crystal & symmetry & case & method & result & observed \\
\hline
rhombohedral ZnSr4OS4 & R-3m & spin-restricted & r2SCAN & crystallographic density Dx 3.79 g/cm³; cohesive energy 4.51 eV atom⁻¹; DOS at the Fermi level 0.079 per eV per atom & - \\
hexagonal Sn3Y5 & P6_3/mcm & - & r2SCAN & V/N 28.6 Å³/atom & volume 28.03 Å³/atom (diffraction) \\
monoclinic GaCsCl4 & P2_1/m & - & optB86b-vdW & V/N 30.8 Å³/atom & GaCsCl4 (Pnma): volume 31.91 Å³/atom (diffraction) \\
cubic VI2 & Fd-3m & - & r2SCAN & highest magnetic moment on any atom 2.71 μ_B; magnetic polarization J 0.35 T; energy change from FM to the most stable non-FM ordering 0.0 meV per magnetic atom & - \\
cubic Be2Co8Fe3Si3 & Pm-3m & - & r2SCAN & ΔHf -0.37 eV atom⁻¹ & - \\
trigonal Rb2GeBr6 & P-3m1 & - & r²SCAN+rVV10 & ΔHf -1.21 eV atom⁻¹ & - \\
UFeRuSi2 & P4/nmm & - & r2SCAN & theoretical band gap 0.00 eV & - \\
monoclinic RbGeH3 & P2_1/m & - & r2SCAN & V/N 18.9 Å³/atom & - \\
cubic Ni4MgLu & F-43m & - & r2SCAN & theoretical band gap 0.00 eV & - \\
monoclinic Bi3LuO4Se2 & Cm & - & HSE06+D3 & ΔHf -1.60 eV atom⁻¹ & - \\
tetragonal VMn18O20 & P-42m & - & r²SCAN+U & ΔHf -1.99 eV atom⁻¹ & - \\
tetragonal Ir2GdSi2 & P4/nmm & - & r2SCAN & ΔHf -1.12 eV atom⁻¹ & - \\